First-principles data

| Formula | Space group | Case | Theory | Remark | Result | expt. |
|---|---|---|---|---|---|---|
| Ba4Nb14O23 | Cmmm | - | DFT (r2SCAN) | - | atomic volume 13.2 Å³/atom | volume 13.10 Å³/atom (diffraction) |
| Ti8Pd24C | I4/mmm | non-spin-polarized | DFT (r2SCAN) | - | atomic volume 14.6 Å³/atom | - |
| Ni7RhO16 | P-3m1 | - | r2SCAN+U+rVV10 | - | bulk modulus B0 84 GPa | - |
| 1T-platinum(IV) sulfide | - | - | r2SCAN+rVV10 | - | atomic volume 18.7 Å³/atom | volume 18.26 Å³/atom (diffraction) |
| melilite Sr2CoSi2O7 | - | - | DFT (r2SCAN) | - | maximum atomic magnetic moment μ_max 2.45 μB; μ_0M_s 0.00 T; magnetic energy difference ΔE = E_other − EFM (lowest-energy other order) -6 meV per magnetic atom | ordered moment 2.94 μB (single crystal, for Co, 2.3 K, single-crystal neutron diffraction), saturation moment per atom 0.2917 μB (single crystal, in a saturating field, 2 K, high-field magnetization up to 32 T) |
| (102) TbFeAl surface | Amm2 | - | DFT (r2SCAN) | - | E_surf 1.46 J m-2 | - |
| Cu2BeSnSe4 | I-4 | - | r2SCAN+rVV10 | - | magnetic moment 0.00 μ_B/atom | - |
| AgV2Se4 | P3m1 | - | r2SCAN+rVV10 | - | sliding barrier ΔE_slide 1.34 meV/Å²; sliding barrier ΔE_slide (larger value if there are two inequivalent gaps) 1.34 meV/Å² | - |
| BaGa2Se4 | Fddd | - | r2SCAN+rVV10 | - | G 18 GPa; modulus of elasticity in tension 46 GPa | - |
| (110) Sc4BiS2 surface | Cmcm | - | DFT (r2SCAN) | - | vacuum work function 3.49 eV | - |
| magnesium orthoborate (Mg3(BO3)2) | Pnnm | - | G0W0@r2SCAN | - | calculated minimum direct band gap (G0W0+SOC) 9.30 eV; calculated difference between the direct and fundamental band gaps (G0W0+SOC) 0.36 eV | - |
| LN-type zinc metastannate | - | - | the study of doping limits (r2SCAN, against HSE06's band edges) | - | E_CBM − E_pin for n-type doping -0.83 eV; EF − EV at the p-type doping limit 1.84 eV; doping limit (lesser of n-type and p-type) -0.83 eV | - |
| PtGeTe | P213 | neutral tellurium-site vacancy, Te-rich | r2SCAN+rVV10 | - | formation enthalpy 3.19 eV | - |
| KAg5Cd7 | Imm2 | - | DFT (r2SCAN) | - | ΔHf -0.07 eV/atom | - |
| Li2C2O2N8·4H2O | P-1 | - | r2SCAN+D4 | - | density 1.82 g/cm³; energy relative to competing phases 319 meV atom⁻¹ | - |
| PrMnO4 | I41/amd | - | r2SCAN+rVV10 | - | atomic volume 14.4 Å³/atom | - |
| In3Te2S2 | C2/m | - | r2SCAN+rVV10 | - | magnetic moment 0.00 μ_B/atom | - |
| Co2Te3O8 | C2/c | - | r2SCAN+rVV10 | - | atomic volume 14.2 Å³/atom | - |
| Pb27CuSn8Te36 | Pm | - | r2SCAN+rVV10 | - | ΔHf -0.42 eV/atom | - |
| Sc2Tc3Si4 | P21/c | - | DFT (r2SCAN) | - | atomic volume 14.9 Å³/atom | - |
| Cs2Zn3SnP4 | Ibam | - | hybrid DFT (HSE06) | - | calculated E_gap 0.94 eV | - |
| lithium nickel silicate (Li2NiSiO4) | Pmn21 | neutral oxygen-site vacancy, O-rich | DFT (r2SCAN) | - | formation enthalpy 5.38 eV | - |
| (0001) Mg2SCl2 surface | P-3m1 | - | r2SCAN+rVV10 | - | ionization potential (IP) 7.09 eV | - |
| MoRu3 | P-6m2 | In in dilute solid solution | DFT (r2SCAN) | - | solution energy of In relative to its pure element 0.47 eV; In dissolution enthalpy under solute-saturated conditions 0.78 eV; In impurity relaxation volume Ω_rel 5.7 Å³ | - |
| TcGaSi | P4/nmm | - | DFT (r2SCAN) | - | bulk modulus B0 202 GPa | - |
| PuIn7 | Fm-3m | (111) surface | RPBE | - | energy of carbon adsorption with the revised Perdew–Burke–Ernzerhof (RPBE) functional 3.74 eV | - |
| potassium stannate (K2SnO3) | Pnma | - | G0W0@r2SCAN | - | calculated minimum direct gap minus fundamental gap from G0W0, excluding exciton binding 0.00 eV | - |
| AgZn7Ni8O16 | R-3m | - | r2SCAN+U | - | density 6.98 g/cm³; energy relative to competing phases 84 meV atom⁻¹; D(EF) 0.06 per eV per atom | - |
| ZnAlPS | R3m | - | r2SCAN+rVV10 | - | ΔHf -0.86 eV/atom | - |
| NbCoB2 | Pnma | - | DFT (r2SCAN) | - | magnetic moment 0.00 μ_B/atom | - |
| Pr3BiO6 | R-3 | - | hybrid DFT (HSE06) | 4f levels left out | calculated E_gap 3.77 eV | - |
| Sr16Al24O48Se3Br | F-43m | - | DFT (r2SCAN) | - | atomic volume 17.7 Å³/atom | - |